Calculated properties

With r2SCAN+rVV10, we obtain for monoclinic LaBiSb2O8 in No. 5 an energy of formation of -2.1 eV/atom.
With r2SCAN, we obtain for cubic LiPdTl2 in No. 225 an energy of formation of -0.3 eV/atom.
With Boltzmann equation in r2SCAN, we obtain for geikielite (MgTiO3) (temperature: 300) a mean lattice thermal conductivity in r2SCAN at 300 K of 12.1 W/(m K), a lattice thermal conductivity in its worst direction at 300 K by the Boltzmann equation in r2SCAN of 11.52 W/(m K), a ratio of the best direction's lattice thermal conductivity to the worst's at 300 K by the Boltzmann equation in r2SCAN of 1.07, a mean width of the phonons, as a share of their frequency, at 300 K by the Boltzmann equation in r2SCAN of 1.8 % and a share of the lattice thermal conductivity that is tunnelling between modes at 300 K by the Boltzmann equation in r2SCAN of 5 %. When MgTiO3 (R-3) is measured, the thermal conductivity is 6.7 W/(m K) (ceramic, 298 K, 1.7% porosity).
Calculations on monoclinic Th2Zr3Si4 in No. 14 with r2SCAN yield an energy of formation of -0.9 eV/atom.
Calculations on Na2ZnSnO4 in P2/m with r2SCAN yield an electronic permittivity of 3.45, a lowest optical vibration at Γ of 117 cm⁻¹, a highest vibration at Γ, with the longitudinal shift of 630 cm⁻¹, a lowest polar vibration of 117 cm⁻¹ and a static birefringence of 0.83.
With r2SCAN, we obtain for monoclinic Sr4Pt4GeP3 in No. 4 a spin polarisation of the current, negative for the minority spin of 0.0 %.
Calculations on tetragonal MoB with r2SCAN yield a net moment of 0.0 μB/atom.
Calculations on orthorhombic YSBr in No. 59 with HSE06+D3 yield a net moment of 0.0 μB/atom.
Calculations on tetragonal KFeSe2 in No. 119 with r2SCAN yield a largest atomic moment of 3.47 μB, a magnetisation of 0.00 T and a lead of parallel spins over the best other order of -418 meV per magnetic atom. In the lab, KFeSe2 (C2/c) shows an ordered moment of 3 μB (powder, for Fe, neutron diffraction).
Calculations on half-Heusler MgAgAs with HSE06 yield a theoretical band gap of 0.2 eV.
Calculations on orthorhombic ordered Ba0.5Sr0.5O in No. 59 with a calculation of effective masses (r2SCAN on HSE06's structure, without spin-orbit coupling) yield a mean hole mass in r2SCAN of 1.02 mₑ, a density-of-states mass of the electrons of 0.70 mₑ, an electron mass in the lightest direction of 0.41 mₑ, an electron mass in the heaviest direction of 0.85 mₑ, an electrons' distance to the next band at their edge of 1.45 eV and a density-of-states mass of the holes of 4.68 mₑ.
With r2SCAN, we obtain for hexagonal TbPo in No. 187 a volume of 32 Å³/atom. Measurements on TbPo (Fm-3m) find a volume of 30.58 Å³/atom (diffraction).
With r2SCAN, from the optical spectrum, we obtain for PbAcTe in I4/mmm a plasma energy of the free electrons of 4.51 eV.
With r2SCAN+rVV10, we obtain for monoclinic ordered Hg0.5Zn0.5Te0.25Se0.75 in No. 5 a net moment of 0.0 μB/atom.
Calculations on tetragonal PtBe12 in No. 139 with r2SCAN+rVV10 yield a highest plasma frequency of any direction of 5.11 eV and a difference between the highest and the lowest plasma frequency of 1.45 eV.
With r2SCAN, we obtain for cubic TlZnF3 in No. 221 a volume of 14 Å³/atom.